DFT results

* EuAl$_{2}$Te$_{4}$ (P4/nbm, No. 125): PBE+U unit-cell edge length a 8.342 Å, c-axis lattice parameter 6.757 Å
* Pb2SnO4 (P42/mbc), +2.4% biaxial strain in the (100) plane, other dimensions held: DFT (PBE) (remark: doubtful) strain energy per atom 6.398 meV per atom
* AgGaSSe (I2$_{1}$2$_{1}$2$_{1}$, No. 24): DFT (PBEsol) electron effective mass 0.08 m0
* Ca2Ir2O5 (Pbam): DFT (PBEsol) average volume per atom 11.5 Å^3/atom
* B27 FeB, -2.25% equibiaxial strain in (001): DFT (PBEsol) near-Fermi-level density of states (DOS, window half-width ≈ 0.2 eV) 0.794 states/eV per atom, spin polarisation near the Fermi level -73.68 %, largest local magnetic moment (spin contribution) 1.206 μB [experiment: unstrained FeB (Pnma): ordered moment = 1.1 μB (for Fe, 4 K, magnetisation)]
* cubic perovskite SrZrO$_{3}$: PW91 (remark: doubtful: it includes the strain energy of another functional's geometry) formation energy -3.44 eV per atom [experiment: SrZrO3 (Pnma): formation enthalpy = -1767.3 kJ/mol (298 K)]
* Cu2O (Pn-3m), +3% shear strain between [001] and [110]: PET-OMat-S (machine-learned potential) (remark: without LO-TO splitting) highest phonon wavenumber at q = 0 (without LO–TO splitting) 629 cm^-1 [experiment: unstrained Cu2O (Pn-3m): highest zone-centre phonon = 79 meV (Γ4- (Γ15-) mode)]
* CrPdOSe (Cm, No. 8): DFT-LDA near-Fermi-level density of states (DOS, window half-width ≈ 0.4 eV) 0.641 states/eV per atom, largest local magnetic moment (spin contribution) 1.946 μB
* 3R-MoSe2 (R3m), +2% biaxial strain in the (0001) plane, other dimensions held: PBE+D3(BJ) min. optical phonon freq. at Γ (imag. as negative) 165.0 cm^-1, average high-frequency dielectric constant 14.76, static refractive index n(0) averaged over directions 3.842 [experiment: unstrained MoSe2 (2H, P63/mmc): electronic permittivity = 17.1 (in the basal plane, infrared reflectivity), refractive index = 4.8 (at 630 nm, Kramers-Kronig reflectivity)]
* rocksalt TiN, +0.75% equibiaxial strain in (001): DFT-LDA near-Fermi-level density of states (DOS, window half-width ≈ 0.2 eV) 0.400 states/eV per atom, Fermi-surface average of v$_{F}$ 7.345 10⁵ m/s, strain energy per atom 2.420 meV per atom, mean in-plane stress (negative in compression) 5.356 GPa
* ScGaO3 (C2/m): DFT (PBEsol) average volume per atom 10.9 Å^3/atom
* Mn2Fe5 (R-3m), +4.5% uniaxial strain along [0001]: MACE-MPA-0 (machine-learned potential) average volume per atom 11.4 Å^3/atom
* Na$_{6}$SiSe (P$\bar{6}$m2, No. 187): DFT-LDA calculated VBM–CBM gap 0.00 eV
* In$_{3}$GaAs$_{2}$Bi$_{2}$ (R3m, No. 160): DFT (PBE) average volume per atom 33.1 Å^3/atom
* RuCoPtSi$_{6}$ (P3m1, No. 156), under +2.25% shear between [1$\bar{1}$00] and [0001]: DFT-LDA calculated VBM–CBM gap 0.00 eV
* Ge$_{2}$Ga$_{2}$Se$_{5}$ (P$\bar{3}$m1, No. 164), pressurized to 2 GPa: rev-vdW-DF2 volume change -4.043 %
* InGaAlAs3 (Imm2), +3% biaxial strain in the (100) plane: DFT (PBE) average volume per atom 26.6 Å^3/atom
* LuTaO4 (I41md): DFT (PBE) density 8.841 g cm⁻³, mean NN distance 2.013 Å, unit-cell edge length a 6.939 Å, c-axis lattice parameter 6.551 Å, mean Lu-site bond distance (CN = 6) 2.219 Å [experiment: LuTaO4 (phase not stated): density = 9.75 g/cm³]
* Hg$_{2}$SSe (Cm, No. 8), +0.8% equibiaxial strain in (010): DFT-LDA strain energy per atom 0.786 meV per atom, mean in-plane stress (negative in compression) 0.607 GPa
* In$_{2}$AlGaSSe$_{3}$ (P3m1, No. 156), +0.8% uniaxial deformation along [1$\bar{1}$00]: PET-MAD-S 1.6+D3(BJ) (machine-learned potential) average volume per atom 26.2 Å^3/atom
* BiOI, sheet, +3% uniaxial strain along a shortest lattice vector: LAK CBM depth below vacuum 4.43 eV
* HfTiNb$_{2}$N$_{4}$ (P2/m, No. 10), +1% uniaxial deformation along [001]: rev-vdW-DF2 near-Fermi-level density of states (DOS, window half-width ≈ 0.2 eV) 0.399 states/eV per atom, strain energy per atom 1.180 meV per atom, axial stress under uniaxial loading (tensile positive) 3.508 GPa
* ScAg$_{2}$Mg (Fm$\bar{3}$m, No. 225), -3.6% equibiaxial strain in (110): DFT (PBEsol) density 6.743 g cm⁻³, mean NN distance 2.768 Å, smallest first-neighbour distance of scandium 2.794 Å, first-shell Sc bond distance (max.) 2.882 Å, perpendicular strain ε$_{⊥}$ along the (110) normal 2.682 %
* TaNbCo$_{4}$ (R$\bar{3}$m, No. 166), +4.5% equibiaxial strain in (0001): DFT-LDA net magnetization 0.21 μ_B/atom
* GeSe, sheet: HSE06@PBE (remark: doubtful) CBM depth below vacuum 3.55 eV
* In (R$\bar{3}$m, No. 166): DFT (PBEsol) density 7.330 g cm⁻³ [experiment: In (distorted ccp, I4/mmm): density = 7.31 g/cm³]
* PbSn$_{4}$S$_{5}$ (I4/mmm, No. 139), under uniaxial strain of +2% in the [001] direction, other dimensions fixed: MACE-MPA-0 (machine-learned potential) strain energy per atom 3.257 meV per atom, axial stress under uniaxial loading (tensile positive) 1.863 GPa
* GeSi$_{2}$O$_{6}$ (C222, No. 21), +1.2% equibiaxial strain in (001): DFT (PBEsol) average volume per atom 14.8 Å^3/atom
* 2H-SiC, -0.75% uniaxial deformation along [11$\bar{2}$0]: DFT (PBEsol) average Poisson strain 0.109 %
* FeCoNi (P3m1, No. 156): PET-OMat-S (machine-learned potential) B$_{0}$ 168 GPa [experiment: FeCoNi (alloy, Fm-3m): bulk modulus = 177 GPa (from single-crystal sound velocities)]
* rock-salt AlAs (Fm-3m), -3% biaxial strain in the (001) plane: LAK near-Fermi-level density of states (DOS, window half-width ≈ 0.2 eV) 0.308 states/eV per atom, Fermi-surface average of v$_{F}$ 7.408 10⁵ m/s, mean in-plane stress (negative in compression) -6.809 GPa
* NaCl-type HfC, -1% equibiaxial strain in (001): PET-OMAD-S (machine-learned potential) average volume per atom 12.0 Å^3/atom